formula	space group	system	observed	functional	remark	result
AlGa2PAs2(11-20) surface	No. 156	4.0 Å film	-	PET-OMAD-S+D3(BJ) (machine-learned potential)	-	surface energy γ 0.89 J/m2
ordered AlAs0.75Sb0.25(010) surface	No. 8	8.3 Å film	-	DFT-PBE	-	ionization energy 5.21 eV
ZrMoS4	P-6m2	-	-	rev-vdW-DF2	-	unit-cell edge length a 3.356 Å; cell parameter along the c axis 12.24 Å
wurtzite CdTe	P63mc	-	CdTe (F-43m): volume 34.01 Å³/atom (diffraction)	DFT-PBEsol	-	volume per atom 34.4 A^3/atom
PbFCl-type BaHCl(100) surface	-	6.6 Å film	-	hybrid DFT (HSE06)	-	EA 1.13 eV
ordered Hf0.5Ti0.5O2(100) surface	No. 119	3.9 Å film	-	SevenNet-0 (machine-learned potential)	-	surface energy γ 0.62 J/m2
AlGa5P6(010) surface	No. 8	17.3 Å film	-	HSE06@PBE	-	theoretical electronic band gap 1.71 eV
VBiP2Br2	No. 6	freestanding sheet, 2 layers	-	PBE+D3(BJ)	doubtful	average DOS within approximately ±0.2 eV of the Fermi level 0.330 states/eV per atom; spin polarization near the Fermi level 52.12 %
D022 Al3Ta	-	substitutional Zn on the Al site (site 1 of 2), 2.08% Zn	-	DFT-PBEsol	-	average DOS within approximately ±0.4 eV of the Fermi level 0.189 states/eV per atom
CuTaS3	Pnma	(001) surface, 17.5 Å film	bulk CuTaS3 (Pnma): band gap 1.24 eV (photoluminescence)	AM05	-	theoretical minimum direct energy gap 0.325 eV
Ga2InScO6(10-10) surface	No. 164	11.5 Å film	-	SevenNet-l3i5 (machine-learned potential)	-	surface energy γ 0.92 J/m2
AlBN2(010) surface	No. 8	6.7 Å film	-	DFT (r2SCAN)	-	average nearest-neighbor distance 1.545 Å; height difference between the highest and lowest nuclei in the film 5.583 Å; smallest interatomic separation 1.325 Å
GeC3Si12	No. 146	-	-	DFT-PBE	-	average DOS within approximately ±0.4 eV of the Fermi level 0.154 states/eV per atom; energy of mixing ΔE_mix (reference states: GeSi3 and CSi3, both in space group R-3) 60.42 meV atom⁻¹
Sc2S2Se	I-4m2	-	-	DFT (LDA)	-	unit-cell edge length a 3.775 Å; cell parameter along the c axis 16.00 Å; volumetric mass density 3.394 g/cm3; average nearest-neighbor distance 2.475 Å; smallest interatomic separation 2.393 Å
AlInZnS4(11-20) surface	No. 160	7.9 Å film	-	DFT-PBE	-	ionization energy 5.83 eV
In3Al3As5P	Cm	-	-	PET-OMAD-S (machine-learned potential)	-	B0 62 GPa
PtSeTe	No. 156	substitutional Bi on the Te site, 1 in 9	-	PET-MAD-S 1.6 (machine-learned potential)	doubtful: it relaxed to a cell whose proportions differ from the given one's by over 8%	substitution energy 0.06 eV
Hg2ZnTe3	Imm2	(010) surface, 20.0 Å film	-	DFT (r2SCAN)	-	surface energy γ 0.16 J/m2
Nb(001) surface	-	9.9 Å film	Nb (Im-3m): mean surface energy 2.1 J/m² (high temperature, printed temperature unit doubtful)	DFT-PBE	-	surface energy γ 2.33 J/m2
brizziite (NaSbO3)	-	(11-20) face, 5.3 Å film	-	DFT-PBEsol	doubtful: the cells may differ in a second way, such as a distortion that only some of them made, so their differences needn't come from the stated change	ionization energy 6.77 eV
Mg2Sb3	P-3m1	(11-20) surface, 4.8 Å film	-	DFT-PBE	-	average DOS within approximately ±0.2 eV of the Fermi level 0.644 states/eV per atom
CuPt-ordered Ga2AsSb	R3m	neutral Ga vacancy (next to 3 As and 1 Sb), 28-atom cell, from the pure elements	-	DFT-PBEsol	doubtful: it includes the strain energy of another functional's geometry	ΔEf 2.77 eV
Mn3Ir	P63/mmc	(10-10) surface, 4.5 Å film	-	r2SCAN+rVV10	doubtful	surface energy γ 3.39 J/m2
TiSiC2(11-20) surface	No. 186	4.8 Å film	-	DFT-PBEsol	-	average nearest-neighbor distance 1.873 Å; height difference between the highest and lowest nuclei in the film 3.389 Å; smallest interatomic separation 1.798 Å
AuBe5-type Ni5Zr	-	-	-	DFT-PBE	doubtful	average DOS within approximately ±0.4 eV of the Fermi level 1.135 states/eV per atom; spin polarization near the Fermi level -19.47 %
MgI2	-	neutral I vacancy in a sheet, 36-atom cell	-	DFT-PBEsol	-	ionization energy 4.08 eV
NiCoPd6	P4/mmm	-	-	LDA (VWN)	-	average DOS within approximately ±0.4 eV of the Fermi level 1.503 states/eV per atom; spin polarization near the Fermi level -44.26 %; largest single-site spin moment (m_max) 2.031 μ_B
HfCdO3	No. 161	neutral vacant Cd site, 70-atom cell	-	DFT-PBE	doubtful: the moment doesn't fit the electron count, so bands are partly filled on this k-mesh	net magnetic moment of the simulation cell (spin only) 0.684 μ_B; largest single-site spin moment (m_max) 0.041 μ_B
V2PbBaSe6	No. 187	-	-	r2SCAN+rVV10	doubtful: it includes the strain energy of another functional's geometry	heat of formation -1.00 eV atom⁻¹
LaSi2NbO8(100) surface	No. 119	10.3 Å film	-	MACE-MPA-0 (machine-learned potential)	-	surface energy γ 0.39 J/m2
β-MnB(001) surface	-	4.1 Å film	-	DFT (LDA)	doubtful: it includes the strain energy of another functional's geometry	surface energy γ 3.71 J/m2
TiZr2N3	No. 164	substitutional Ta on the Zr site, 1 in 8	-	DFT-PBE	-	average DOS within approximately ±0.4 eV of the Fermi level 0.347 states/eV per atom